* alpha-gallium sesquioxide (R-3c, no. 167), (0001)-oriented surface, t<sub>film</sub> = 6.7 Å: r2SCAN+rVV10 calculated direct band gap 3.716 eV [measured: bulk Ga2O3 (corundum, R-3c): smallest direct gap 5.32 eV]
* SrPbBr2I2 (C2/m): HSE06@PBE calculated direct band gap 3.630 eV
* TiHf<sub>3</sub>S<sub>8</sub> (P2/m, no. 10), isolated sheet, 1-layer-thick film: HSE calculated direct band gap 1.640 eV
* disilicon dinitride oxide (Cmc2<sub>1</sub>, no. 36), (110)-oriented surface, t<sub>film</sub> = 4.7 Å: PBE+D3(BJ) calculated direct band gap 3.541 eV
* AlGa<sub>3</sub>N<sub>4</sub> (Cm, no. 8), (010)-oriented surface, t<sub>film</sub> = 6.3 Å: HSE06@PBE calculated direct band gap 3.425 eV [measured: AlGa3N4 (alloy, P63mc): band gap 3.95 eV (film, 106 nm, 300 K, spectroscopic ellipsometry)]
* SiGe (Amm2, no. 38): DFT-LDA calculated direct band gap 0.450 eV
* SnGeS<sub>2</sub> (P2<sub>1</sub>/m, no. 11), isolated sheet, 1-layer-thick film: rev-vdW-DF2 calculated direct band gap 1.446 eV
* ZrNCl (R-3m), sheet, 1 layer: HSEsol calculated direct band gap 3.215 eV [measured: bulk ZrNCl (R-3m): smallest direct gap 3.4 eV (at an unstated temperature, by optical absorption)]